RbCdF$_2$Br (P4mm, No. 99) was studied in PBEsol, where its calculated band gap equals 2.7 eV. Co2NiZnN (P4/mmm) was studied in r2SCAN, where its a-axis length equals 3.730 angstrom, its c equals 3.740 angstrom, its crystallographic density D$_x$ equals 8.171 g/cm^3 and its average nearest-neighbour interatomic distance equals 2.020 angstrom. Within DD-RSH-CAM, Cd2Zn3O5 (Cm) (-1.2% uniaxial strain along [100]) is found to have a calculated band gap of 2.4 eV. As measured, Cd0.4Zn0.6O (alloy, wurtzite, P63mc) has an optical gap of 2.95 eV (direct, electrodeposited polycrystalline film, optical transmission). Within r2SCAN, the titanium nitride Ti$_4$N$_5$ (I4/m, No. 87) is found to have a D(E) averaged from about 0.2 eV below to about 0.2 eV above E$_F$ of 0.227 states/eV per atom. Within PBEsol, Sr2CaWO6 (C2/m) is found to have a static ε$_r$ of 27. intermetallic NbMo$_3$ (Fm-3m, No. 225) was studied in PBEsol, where its bulk modulus B equals 257 GPa. Within HISS, VTa2 (I4/mmm) is found to have a D(E) averaged from about 0.2 eV below to about 0.2 eV above E$_F$ of 1.100 states/eV per atom and an average Fermi velocity of 4.862 10⁵ m/s. Within HSE06, Hg4Be3Se2Te5 (R3m) is found to have a mean atomic volume of 28 A^3/atom. Within optPBE-vdW, Ba$_2$HFCl$_2$ (P-4m2, No. 115) (remark: doubtful) is found to have a harmonic average of the effective mass of holes over crystal directions of 4.016 m_0. Within r2SCAN, Hf$_4$AsGaN$_2$ (P-6m2, No. 187) is found to have an electrical resistivity at 300 K of 47 micro-ohm cm. Within LDA, the molybdenum tungsten germanide MoWGe$_4$ (Cmmm, No. 65) (P = 9 GPa) is found to have a D(E) averaged from about 0.2 eV below to about 0.2 eV above E$_F$ of 0.241 states/eV per atom. Within r2SCAN, titanium dioxide (TiO$_2$) (Pna2$_1$, No. 33) (-2% axial strain in the [010] direction) is found to have a mean atomic volume of 24 A^3/atom. When unstrained TiO2 (P42/mnm) is measured, the volume is 10.39 Å³/atom (diffraction).